Calculated properties

Calculations on orthorhombic Ca2HgAsP (space group Cmc21) (temperature: 300) with r2SCAN+rVV10 yield a lattice thermal conductivity along c at 300 K by the Boltzmann equation in r2SCAN of 0.72 W/(m K).
With r2SCAN meta-GGA, we obtain for Rb4NbInP4 (space group I222) (temperature: 300) a lattice thermal conductivity in its best direction at 300 K by the Boltzmann equation in r2SCAN of 1.87 W/(m K), a mean lattice thermal conductivity with one isotope of each element at 300 K by the Boltzmann equation in r2SCAN of 1.04 W/(m K), a share of the heat-carrying phonons' scattering that is by four-phonon collisions at 300 K by the Boltzmann equation in r2SCAN of 11.0 %, a free path beyond which half of the heat is carried at 300 K by the Boltzmann equation in r2SCAN of 15.3 nm, a lattice thermal conductivity along a at 300 K by the Boltzmann equation in r2SCAN of 0.76 W/(m K) and a lattice thermal conductivity along b at 300 K by the Boltzmann equation in r2SCAN of 0.49 W/(m K).
Calculations on the (11-20) surface of Ta2VMn3 (space group P-3m1) (no spin) with r2SCAN meta-GGA yield a work function of 4.7 eV.
With r2SCAN meta-GGA, we obtain for monoclinic YScO2(O2) (space group Cm) a lattice thermal conductivity in its best direction at 300 K by the Boltzmann equation in r2SCAN of 13.73 W/(m K).
With linear response in r2SCAN, we obtain for orthorhombic Ta3B8 (space group Fmmm) an electron-phonon coupling λ of 0.32.
Calculations on tetragonal YIn2 (space group I41/amd) with r2SCAN, at 300 K with vibrations yield a volume at 300 K with vibrations by r2SCAN of 25.82 Å³ per atom.
With r2SCAN meta-GGA, we obtain for the monoclinic Bi4In8Ga4O21 (110) surface (space group Cm) a surface energy of 1.0 J/m².
With HSE06 with spin-orbit coupling where it matters, we obtain for trigonal GaGeSe (space group P-3m1) an electron effective mass of 0.13 electron masses.
Calculations on rhombohedral In3Al2BiSb4 (space group R3m) with HSE06+D3 yield a formation energy of -0.1 eV per atom.
Calculations on Mo2O3 (space group R-3c) (temperature: 300, mass of: O, mass: 48.0) with Boltzmann equation in r2SCAN+U, with O's mass set to 48 yield a mean width of the phonons, as a share of their frequency, at 300 K by the Boltzmann equation in r2SCAN+U, with one element's mass changed of 0.51 %, a share of the lattice thermal conductivity that is tunnelling between modes at 300 K by the Boltzmann equation in r2SCAN+U, with one element's mass changed of 1.16 %, a share of the heat-carrying phonons' scattering that is by four-phonon collisions at 300 K by the Boltzmann equation in r2SCAN+U, with one element's mass changed of 3.8 % and a free path beyond which half of the heat is carried at 300 K by the Boltzmann equation in r2SCAN+U, with one element's mass changed of 41.7 nm.
With r2SCAN+rVV10, we obtain for AgIn5S8 (space group F-43m) a density of 4.90 g/cm³, an energy above competing phases of -20 meV/atom and a cohesive energy of 3.64 eV/atom. When AgIn5S8 (spinel, Fd-3m) is measured, the density is 4.85 g/cm³ (directly measured, not X-ray).
Calculations on trigonal Ca2Bi2Te5 (space group P-3m1) with r2SCAN+rVV10 yield a bulk modulus of 32 GPa.
Calculations on the hexagonal ThAu2Sn (11-20) surface (space group P63/mmc) with r2SCAN meta-GGA yield a surface energy of 1.1 J/m².
Calculations on tetragonal CaCo2Ni2 (space group I4/mmm) with r2SCAN meta-GGA yield a magnetic moment of 1.0 μB per atom.
With Boltzmann equation in PET-OMat, on a structure that the potential relaxed and DFT didn't, we obtain for cubic MnO (space group F-43m) (temperature: 300, grain: 50) a mean lattice thermal conductivity at 300 K by the Boltzmann equation in a learned potential of 39.23 W/(m K), a lattice thermal conductivity in its best direction at 300 K by the Boltzmann equation in a learned potential of 39.23 W/(m K), a lattice thermal conductivity in its worst direction at 300 K by the Boltzmann equation in a learned potential of 39.23 W/(m K), a ratio of the best direction's lattice thermal conductivity to the worst's at 300 K by the Boltzmann equation in a learned potential of 1.00, a mean lattice thermal conductivity with one isotope of each element at 300 K by the Boltzmann equation in a learned potential of 39.25 W/(m K) and a mean width of the phonons, as a share of their frequency, at 300 K by the Boltzmann equation in a learned potential of 1.28 %. In the lab, MnO (manganosite, Fm-3m) shows a thermal conductivity of 11.8 W/(m K) (298 K).
Calculations on the trigonal Ca2GeSe3 (10-13) surface (space group P-3m1) with r2SCAN+rVV10 yield a surface energy of 0.5 J/m².
With r2SCAN meta-GGA, we obtain for orthorhombic CrMnSi4 (space group Cmmm) a bulk modulus of 199 GPa.
Calculations on delafossite AgScO2 (space group R-3m) (carriers: electrons) with a thermal average over PBEsol's bands (fitted to HSE06's) yield an electrons' conductivity mass on HSE06's bands of 0.626 mₑ.
Calculations on pyrochlore La2Hf2O7 (space group Fd-3m) (temperature: 300) with HSE06 hybrid DFT yield a lattice thermal conductivity in its best direction at 300 K by the Boltzmann equation in HSE06 of 2.50 W/(m K), a mean lattice thermal conductivity with one isotope of each element at 300 K by the Boltzmann equation in HSE06 of 2.50 W/(m K), a share of the heat-carrying phonons' scattering that is by four-phonon collisions at 300 K by the Boltzmann equation in HSE06 of 12.6 %, a free path beyond which half of the heat is carried at 300 K by the Boltzmann equation in HSE06 of 28.9 nm, a lattice thermal conductivity along a at 300 K by the Boltzmann equation in HSE06 of 2.50 W/(m K) and a lattice thermal conductivity along b at 300 K by the Boltzmann equation in HSE06 of 2.50 W/(m K).
With r2SCAN meta-GGA, we obtain for NdO (space group Fm-3m) a formation energy of -2.9 eV per atom. Experimentally, NdO (Fm-3m) has a formation enthalpy of -574.3 kJ/mol (rocksalt, powder, high temperature oxide melt solution calorimetry).
With r2SCAN meta-GGA, we obtain for hexagonal BTe (space group P63/mmc) (carriers: electrons, per-atom: 0.05) a superconducting temperature with 0.05 electrons per atom in r2SCAN of 8.4 K, a superconducting temperature by anisotropic theory with 0.05 electrons per atom in r2SCAN of 9.7 K, an electron-phonon coupling λ with 0.05 electrons per atom in r2SCAN of 0.66 and a logarithmic mean energy of the phonons that couple with 0.05 electrons per atom in r2SCAN of 28.2 meV.
With r2SCAN meta-GGA, we obtain for the tetragonal SiS2 (101) surface (space group I4122) a surface energy of 0.2 J/m².
Calculations on tetragonal SrGe2As2 (space group P42mc) with r2SCAN meta-GGA yield a volume of 25 Å³ per atom.
Calculations on MoB (space group P21/m) with r2SCAN meta-GGA yield a volume of 10 Å³ per atom. In the lab, MoB (I41/amd) shows a volume of 10.23 Å³/atom (diffraction).